Crystal; Space group; Case; Method; Result; expt.
rutile germanium dioxide; -; biaxially strained by -2% in the (001) plane; rigid-ion Morse (force field); cell volume per atom 9.2 A^3/atom; unstrained GeO2 (P42/mnm): volume 9.20 Å³/atom (diffraction)
ordered In0.5Al0.5P; P-4m2; biaxially strained by -0.8% in the (001) plane; PBE; "strain energy per atom 1.095 meV per atom; average in-plane stress (tensile positive) -0.863 GPa"; -
Ga5AlN6; P3m1; biaxially strained by +1.6% in the (0001) plane; HSE06@PBE; calculated VBM–CBM gap 3.29 eV; -
LiTl2Bi3Se6; C2/m; (010) in-plane biaxial strain of +1.5%, no out-of-plane cell relaxation; PET-OMat-S (machine-learned potential); "strain energy per atom 3.061 meV per atom; average in-plane stress (tensile positive) 1.083 GPa"; -
ordered Ba0.5Sr0.5HfO3; Fm-3m; -; r²SCAN; calculated minimum direct band gap 4.151 eV; -
RuO2; P42/mnm; -; vdW-DF2; cell volume per atom 11.4 A^3/atom; volume 10.45 Å³/atom (diffraction)
PtH4; I41md; biaxially strained by +1% in the (001) plane; PBEsol; lowest zone-center optical phonon frequency (negative if imaginary) 119.8 cm^-1; -
ordered Sn0.5Ge0.5O; P4mm; -; r2SCAN+rVV10; "a 3.672 Å; lattice parameter c 4.554 Å; crystal density 6.040 g/cm3; average nearest-neighbour interatomic distance 2.107 Å"; -
Li2NbBiO6; R-3; -; AM05; heat of formation -1.82 eV/atom; -
Ga2NP; P3m1; at 2.5 GPa; PBE+D3(BJ); average DOS within approximately ±0.2 eV of the Fermi level 0.079 states/eV per atom; -
In4Ga3P5As2; R3m; -; PET-OMAD-S (machine-learned potential); "Voigt–Reuss–Hill shear modulus 33.60 GPa; isotropic Young's modulus in the Voigt–Reuss–Hill (VRH) scheme 86.02 GPa; second-order elastic constant C11 115.5 GPa; second-order elastic constant C12 41.80 GPa; second-order elastic constant C13 35.89 GPa; second-order elastic constant C33 128.4 GPa"; -
Hf4WC5; R-3m; [0001] axis strained by +2.4%, remaining dimensions unchanged; PET-MAD-S 1.6 (machine-learned potential); "strain energy per atom 8.849 meV per atom; σ (uniaxial, tension positive) 9.819 GPa"; -